Simulation summary

We ran PBEsol on Fe2PtPd2Ni2 in C2/m and found that its V/N is 12.7 Å3/atom.

We ran r²SCAN on Sc6Ru4CuAu in No. 139 (+3% shear deformation between [100] and [001]) and found that its computed electronic band gap is 0.00 eV.

We ran WC on CuScO2 in No. 43 and found that its computed electronic band gap is 2.26 eV. As measured, CuScO2 (3-layer polytype, R-3m) has an optical gap of 3.88 eV (powder, UV-vis absorption spectra).

We ran r²SCAN+D4 on P in No. 166 (initial space group C2/m) and found that its V/N is 18.1 Å3/atom. When P (Cmce) is measured, the volume is 19.03 Å³/atom (293 K, diffraction).

When CaPd4O8 in R-3m (+3% biaxial strain in the (0001) plane) is calculated with BEEF-vdW (remark: doubtful: the average over energy may be far from the value at the Fermi level itself, and can even change the other way), the D(E) averaged from about 0.4 eV below to about 0.4 eV above EF is 0.729 states/eV per atom.

When MnTiF6 in No. 148 is calculated with r²SCAN, the bulk modulus B0 is 14 GPa.

When EuCuSF in No. 129 (+1% uniaxial strain parallel to [001]) is calculated with LDA, the maximum atom-resolved spin moment is 6.739 Bohr magnetons.

When C6H18Si2Se in C2/c is calculated with SG4 (remark: doubtful), the hole eff. mass (directional harmonic avg.) is 7.446 m_e.

When Pd4In3 in No. 148 (+1.5% uniaxial strain parallel to [1-100]) is calculated with PBEsol, the D(E) averaged from about 0.4 eV below to about 0.4 eV above EF is 0.370 states/eV per atom, the ΔE vs. the undeformed cell is 0.894 meV per atom and the axial stress under uniaxial loading (tensile positive) is 0.980 GPa.

When a free-standing 2D crystal of SnMoS4 is calculated with HSE12s (remark: doubtful: the gap is so narrow that the bands may be crossed or inverted), the computed minimum direct band gap is 0.287 eV.

When YCuSi in No. 129 is calculated with HSE06, the computed electronic band gap is 0.00 eV.

We ran r²SCAN+rVV10 on TaSn2PtS8 in No. 10 and found that its E_form is -0.66 eV per atom.

When Ti4AuAsO2 in No. 187 is calculated with MACE-MPA-0 (machine-learned potential) (remark: doubtful: it relaxed to a cell whose proportions differ from the given one's by over 8%), the isotropic shear modulus μ (Hill approximation) is 43.15 GPa, the E_VRH is 118.6 GPa, the second-order elastic constant C11 is 192.4 GPa, the second-order elastic constant C12 is 121.3 GPa, the second-order elastic constant C13 is 147.7 GPa and the second-order elastic constant C33 is 214.9 GPa.

We ran HSE06 on LaSeBr in No. 62 and found that its computed minimum direct band gap is 2.282 eV.

When Zr2MnCu in No. 71 is calculated with optB88-vdW (remark: doubtful: it includes the strain energy of another functional's geometry), the E_form is -0.13 eV per atom.

We ran PET-MAD-S 1.6 (machine-learned potential) on ordered Mg0.25Zn0.75WS4 in No. 5 and found that its lowest optical phonon frequency at Γ (imaginary shown as negative) is 21.79 cm⁻¹.